orthorhombic Fe$_{2}$Ni$_{2}$SiP (space group Pmc2$_{1}$, orthorhombic) / DFT-PBE / largest on-site spin moment 1.490 μ_B
LiMnPO4 (space group I-4) / PBE+U / largest on-site spin moment 4.056 μ_B [measured: LiMnPO4 (olivine, Pnma): ordered moment = 5.2 μB (for Mn, neutron diffraction)]
rhombohedral MnSnCl$_{6}$ (space group R3, rhombohedral), +2% biaxial strain in the (0001) plane / DFT (LDA) / largest on-site spin moment 4.719 μ_B
orthorhombic LiMnRhO$_{4}$ (space group Imma, orthorhombic), -2% uniaxial strain along [100] / DFT-PBEsol / largest on-site spin moment 2.429 μ_B / strain energy per atom 2.593 meV per atom / uniaxial stress (tension positive) -4.070 GPa
Ba2NiSbO6 (space group Fm-3m) / DFT (r2SCAN) / largest on-site spin moment 1.830 μ_B
tetragonal Na$_{2}$Mn$_{2}$AsSb (space group P4mm, tetragonal), -1.5% biaxial strain in the (001) plane / DFT (LDA) / largest on-site spin moment 3.833 μ_B
spinel CdCr$_{2}$S$_{4}$ (space group Fd-3m, cubic), +2.25% biaxial strain in the (001) plane / RPBE / largest on-site spin moment 2.783 μ_B [measured: unstrained CdCr2S4 (normal cubic spinel, Fd-3m): ordered moment = 3 μB (single crystal, for Cr, 2 K, SQUID magnetometry)]
tetragonal LiFeO$_{2}$ (space group I4$_{1}$/amd, tetragonal) / DFT-PBEsol (remark: doubtful) / largest on-site spin moment 3.527 μ_B [measured: LiFeO2 (tetragonal, I41/amd): ordered moment = 4.5 μB (for Fe, 77 K)]
hexagonal Li$_{2}$Mn$_{3}$TeO$_{8}$ (space group P6$_{3}$mc, hexagonal) / PBE+U / largest on-site spin moment 4.170 μ_B
hexagonal Ba$_{2}$CuS$_{3}$ (space group P-6, hexagonal) / DFT-PBE / largest on-site spin moment 0.328 μ_B
EuRu2BP (space group Cmcm) / PBE+U / largest on-site spin moment 6.620 μ_B
monoclinic RbGdPdO$_{3}$ (space group C2/m, monoclinic) / PBE+U / largest on-site spin moment 6.840 μ_B
tetragonal Sr$_{2}$HfMnO$_{6}$ (space group P4/mmm, tetragonal), started as P4/mmm / DFT-PBEsol (remark: not the ground state) / largest on-site spin moment 2.654 μ_B
CuF2, sheet / PBE+U / largest on-site spin moment 0.819 μ_B
orthorhombic Ca$_{3}$FeF$_{8}$ (space group Cmcm, orthorhombic) / DFT (r2SCAN) / largest on-site spin moment 3.720 μ_B
Mn2ZrTiO6 (space group R3), +2.4% biaxial strain in the (0001) plane / mBJ (remark: not the ground state) / largest on-site spin moment 4.597 μ_B
CdI2-type MnI$_{2}$, at 6 GPa / rev-vdW-DF2 (remark: not the ground state) / largest on-site spin moment 4.271 μ_B [measured: MnI2 (trigonal, P-3m1) at ambient pressure: ordered moment = 4.6 μB (for Mn, 1.3 K)]
cubic MnSe$_{2}$ (space group Pa-3, cubic) / hybrid DFT (HSE06) / largest on-site spin moment 1.197 μ_B [measured: MnSe2 (pyrite, Pa-3): ordered moment = 5 μB (for Mn)]
VS2, sheet / hybrid DFT (HSE06) / largest on-site spin moment 1.241 μ_B
cubic Sr$_{2}$BiFeO$_{6}$ (space group Fm-3m, cubic) / hybrid DFT (HSE06) (remark: not the ground state) / largest on-site spin moment 4.012 μ_B
orthorhombic NdBO$_{3}$ (space group Pnma, orthorhombic), at 3 GPa / DFT (r2SCAN) / largest on-site spin moment 2.908 μ_B
monoclinic MnCl$_{2}$ (space group C2/m, monoclinic), -3% biaxial strain in the (001) plane, other dimensions held / rev-vdW-DF2 / largest on-site spin moment 4.374 μ_B / strain energy per atom 12.20 meV per atom / mean in-plane normal stress in the tension-positive convention -2.787 GPa
rhombohedral K$_{6}$IrCrF$_{12}$ (space group R-3m, rhombohedral) / DFT (LDA) / largest on-site spin moment 2.691 μ_B
orthorhombic SrYCoO$_{4}$ (space group Cmmm, orthorhombic), Amm2 order with 67% unlike pairs / DFT-PBEsol / largest on-site spin moment 0.223 μ_B / energy relative to the I4mm ordering 16.86 meV per atom